DFT results

crystal  symmetry  system  theory  remark  volume per atom [Å3/atom]  expt.
CaI6InPbTl  R3  -  PET-OMat-S (machine-learned potential)  -  46.4  -
AlCo2Sn  I4/mmm  -  PET-OMat-S (machine-learned potential)  -  13.7  -
HfPd  P4/nmm  -  HSE06  -  18.3  -
BaCrO6SnSr  F-43m  +3% equibiaxial strain in (001)  MACE-MPA-0 (machine-learned potential)  -  13.7  -
BFe3  I-42m  -  HSE06  doubtful  10.3  -
thiourea phase I (CH4N2S)  -  -  HSE06+D3  -  10.9  -
CuO8V3  C2/m  -  r2SCAN  doubtful  12.1  -
Mg6NiGa2  P-62m  -  PBEsol  -  18.5  -
F6KRb2Ru  Fm-3m  -  SevenNet-l3i5 (machine-learned potential)  -  18.9  -
In3Ti4V  I4/mmm  -  PBEsol  -  17.4  -
CaCu2O3  Pmmn  uniaxially strained by -3% along [100]  PET-OMAD-S (machine-learned potential)  -  12.0  -
InSeBr  P63mc  -  vdW-DF3-opt1  -  27.9  -
GeSc2Te4  Fd-3m  -  r2SCAN  -  32.4  -
BaGePd3  Imma  -  r²SCAN+rVV10  -  21.4  -
TiNi6Si  P4/mmm  -  BLYP  -  11.8  -
AlB2P3  P63mc  -  MS-B86bl  -  14.5  -
AlGa3PSb3  R3m  +1% equibiaxial strain in (0001)  r2SCAN  -  27.2  -
O8Sn3Zr  Cm  -  r2SCAN  -  14.3  -
RuNiCu  Imm2  at 2.5 GPa  LDA  -  11.4  -
PbH3BCl5NSi  P21/m  -  LDA  -  19.3  -
RbGeBi  P63mc  -  r²SCAN+D3(BJ)  -  35.7  -
CrB-type SiZr  -  -  PET-OMat-S (machine-learned potential)  -  17.7  volume 17.49 Å³/atom (diffraction)
GaY4Zn3  R-3m  -  r2SCAN  -  22.7  -
Ge2Hf3  P4/mbm  at p = 5 GPa  PET-OMAD-S (machine-learned potential)  -  17.7  -
In4Mn4Nb3Ta5  I4mm  -  r2SCAN  -  17.0  -
Mg2Ni  Fm-3m  -  CHGNet 0.3.0 (machine-learned potential)  -  19.2  Mg2Ni (P6222): volume 17.25 Å³/atom (diffraction)
ReS4Ti  P-3m1  at p = 1 GPa  rev-vdW-DF2  -  18.0  -
Al6Co5  Immm  -  HSE06  -  12.0  -
EuGe2-type BaSi2  -  -  r2SCAN  -  25.5  volume 25.20 Å³/atom (diffraction)
C2H7N3O2  P-1  at p = 2 GPa  r²SCAN+D3(BJ)  -  7.1  C2H7N3O2 (P-1) at ambient pressure: volume 7.98 Å³/atom (293 K, diffraction)
C3CrTiW  P3m1  -  PET-OMat-S (machine-learned potential)  -  9.8  -
HgB2GeO6  R-3  -  PBEsol  -  10.1  -